Simulation summary

## K2SnAs2S6 (space group P-3)
r²SCAN + SOC results
band gap Eg including spin-orbit coupling (r2SCAN): 1.44 eV
experiment: optical gap = 1.89 eV (at an unstated temperature, by diffuse reflectance, on a powder)

## C8H10KNO6S (space group P-1)
r²SCAN + SOC results
band gap Eg including spin-orbit coupling (r2SCAN): 3.88 eV

## triclinic PbAl₂(SeO₃)₄ (space group #1)
r²SCAN + SOC results
band gap Eg including spin-orbit coupling (r2SCAN): 3.92 eV

## orthorhombic LiPa₂TaO₈ (space group #65)
r²SCAN + SOC results
band gap Eg including spin-orbit coupling (r2SCAN): 3.01 eV

## monoclinic C₆H₁₄Bi₂I₈N₂O₄S₂ (space group #4)
r²SCAN + SOC results
band gap Eg including spin-orbit coupling (r2SCAN): 1.74 eV

## triclinic C₆H₈Br₂O₂S (space group #2)
r²SCAN + SOC results
band gap Eg including spin-orbit coupling (r2SCAN): 3.48 eV

## monoclinic C₉H₁₁FN₂O₅ (space group #4)
r²SCAN + SOC results
band gap Eg including spin-orbit coupling (r2SCAN): 3.73 eV

## monoclinic CsHfS₃ (space group #15)
r²SCAN + SOC results
band gap Eg including spin-orbit coupling (r2SCAN): 1.97 eV